Calculated properties

TlZnCl3 (Cc), neutral Vac_Cl (site 3 of 3), 30-atom host supercell
functional: HSE06 hybrid DFT
computed width of the largest electronic gap close to EF: 1.911 eV
computed gap between the highest occupied and lowest unoccupied levels: 1.721 eV
total magnetic moment per cell: 1 Bohr magnetons
maximum spin magnetic moment on a single atom: 0.114 Bohr magnetons

NaMnGe2O6 (C2/c)
functional: HSE06 hybrid DFT
computed width of the largest electronic gap close to EF: 2.785 eV
computed gap between the highest occupied and lowest unoccupied levels: 2.785 eV
maximum spin magnetic moment on a single atom: 3.493 Bohr magnetons
measured: ordered moment 1.92 μB (for Mn, 3 K, neutron powder diffraction)

FrMnF3 (Pm-3m), Fe_Mn, site fraction 1/6
functional: HSE06 hybrid DFT
computed width of the largest electronic gap close to EF: 4.026 eV
computed gap between the highest occupied and lowest unoccupied levels: 4.026 eV
total magnetic moment per cell: 1 Bohr magnetons
maximum spin magnetic moment on a single atom: 4.505 Bohr magnetons

Ba3W2O9 (R-3m)
functional: HSE06 hybrid DFT
computed width of the largest electronic gap close to EF: 4.132 eV
computed gap between the highest occupied and lowest unoccupied levels: 4.132 eV

Rb2CaMgSb2 (P-4m2), neutral Mg_Ca, 24-atom host supercell
functional: evGW@r²SCAN
computed width of the largest electronic gap close to EF: 2.035 eV
computed gap between the highest occupied and lowest unoccupied levels: 2.035 eV

Cd2SnSiO6 (R3), neutral Cd_Sn, 40-atom host supercell
functional: PBE0
remark: doubtful
computed width of the largest electronic gap close to EF: 1.840 eV

NaLaHf2O6 (Imm2)
functional: PBE0
computed width of the largest electronic gap close to EF: 6.513 eV
computed gap between the highest occupied and lowest unoccupied levels: 6.513 eV

ilmenite-type zinc metasilicate
functional: DFT-LDA
computed width of the largest electronic gap close to EF: 3.899 eV
computed gap between the highest occupied and lowest unoccupied levels: 3.899 eV

barium carbonate (BaCO3) (Ama2)
functional: HSE06 hybrid DFT
computed width of the largest electronic gap close to EF: 5.946 eV
computed gap between the highest occupied and lowest unoccupied levels: 5.946 eV

Sc2GeSb2Te7 (P-3m1), Br_Te (next to 3 Sc), site fraction 1/21
functional: r²SCAN0
computed width of the largest electronic gap close to EF: 0.352 eV
computed gap between the highest occupied and lowest unoccupied levels: 0.000 eV

Nb2AsP (C2), Ta substituting for Nb (site 5 of 5), 1 in 16
functional: evGW@r²SCAN
remark: doubtful: the k-points may have missed a band edge, or a crossing of bands
computed width of the largest electronic gap close to EF: 0.220 eV
computed gap between the highest occupied and lowest unoccupied levels: 0.220 eV

In6GaN7 (I-4m2), Al substituting for In (site 3 of 3), 8.33% Al
functional: HSE06 hybrid DFT
computed width of the largest electronic gap close to EF: 0.987 eV
computed gap between the highest occupied and lowest unoccupied levels: 0.987 eV